Computed values

[r2SCAN+rVV10] In4As3P (space group Pmm2, orthorhombic), Fe at an interstitial site (Fe_i) (remark: may include the filling of a band): E_b of one added Fe atom = -2.68 eV
[DFT-r2SCAN] Sn5Rh3Ca2 (space group Cmc2_1, orthorhombic), (041) facet: surface energy = 0.9 J/m2
[r2SCAN+rVV10] eta-Zn2Ti4N, (111) facet: surface energy = 2.2 J/m2
[DFT-r2SCAN] Ag3Pd4 (space group R-3m, rhombohedral), (10-17) facet (remark: on (10−17), next to Pd): energy barrier for O2 dissociation from the molecularly adsorbed state (r²SCAN) = 0.45 eV, O2 dissociation TS energy (r2SCAN) = -0.321 eV
[r2SCAN+rVV10] SnNi2 (space group P6_3/mmc, hexagonal), (11-20) facet, no spin: surface energy = 1.5 J/m2
[DFT-r2SCAN] chalcopyrite CdSiP2: ρ = 3.96 g cm⁻³, E_compound − E_competing phases = -114 meV per atom, cohesive energy = 3.42 eV atom⁻¹; vs observed: density = 4 g/cm³ (chalcopyrite)
[r2SCAN+rVV10] Sc5Bi4Se (space group I4/mmm): particle elongation (Gibbs–Wulff construction) = 1, equilibrium crystal shape (ECS) flatness = 1, area fraction of the dominant facet family in the Wulff shape = 67 %, average surface energy of the equilibrium crystal shape = 0.585 J/m2, formation energy E_f of 5 nm NPs = -0.886 eV atom⁻¹, degree of sphericity of the equilibrium crystal habit = 0.81
[DFT-HSE06] VScO4 (space group Cmcm, orthorhombic): smallest vertical energy difference, up to 5 eV, between the electron band and the next band near the conduction band edge in HSE06 = 0.43 eV
[DFT-r2SCAN] MoN (space group P6_3/mmc, hexagonal), (20-21) facet: surface energy = 2.2 J/m2
[DFT-HSE06] GeSiO4 (space group I-4, tetragonal), neutral O vacancy (V_O): change in total cell magnetization due to one vacancy = 0.00 Bohr magnetons
[r2SCAN+rVV10] antiperovskite SnCa3O, (211) facet: surface energy = 1.1 J/m2
[DFT-r2SCAN] Sn2GaCo3 (space group P6/mmm, hexagonal), (0001) facet: E_vac − E_F = 4.8 eV
[r2SCAN+U] FeMnY2O6 (space group P2_1/c, monoclinic), neutral Mn vacancy (V_Mn): change in total cell magnetization due to one vacancy = 3 Bohr magnetons
[DFT-HSE06] Zr3Y4O12 (space group P1, triclinic): atomic volume = 13 Å³/atom
[DFT-r2SCAN] Pt7Ge (space group I-42m, tetragonal): ρ = 19.50 g cm⁻³, cohesive energy = 5.58 eV atom⁻¹, electronic density of states at the Fermi level N(E_F) = 1.166 per eV per atom
[RPBE] Mn2VGe (space group Fm-3m), (110) surface (remark: on (110), next to Mn and V): E_ads(dissociated NH3, adjacent fragments, RPBE) = -1.01 eV
[DFT-r2SCAN] Zr4CN (space group Imma, orthorhombic), (110) facet: r2SCAN molecular adsorption energy of H2 = -0.24 eV
[DFT-r2SCAN] TcY8Si7O28 (space group P1, triclinic): atomic volume = 13 Å³/atom
[DFT-PBEsol] CoLiAs (space group P4/nmm, tetragonal): formation energy from the elements = -0.5 eV atom⁻¹
[r2SCAN+rVV10] BiCdNa (space group Pnma, orthorhombic), (010) facet: surface energy = 0.5 J/m2
[r2SCAN+rVV10] AlSO4F (space group P-1, triclinic), (100) facet: CBM depth below vacuum (semi-local functional) = 3.38 eV, ionisation energy I at the semilocal level = 10.80 eV
[DFT-r2SCAN] CoTa4Ge (space group P4/mcc, tetragonal): shear modulus μ = 130 GPa, elastic modulus (E) = 327 GPa
[DFT-r2SCAN] omega-Zr: shear modulus μ = 50 GPa, elastic modulus (E) = 129 GPa; vs observed: shear modulus = 45.1 GPa (ultrasonic interferometry at 6.9-10.9 GPa), Young's modulus = 118.3 GPa (ultrasonic velocities)
[HSE06 with spin-orbit coupling where it matters, at 300 K] CdMgGe2P4 (space group I-4, tetragonal): HSE06 hole DOS mass = 0.48 m₀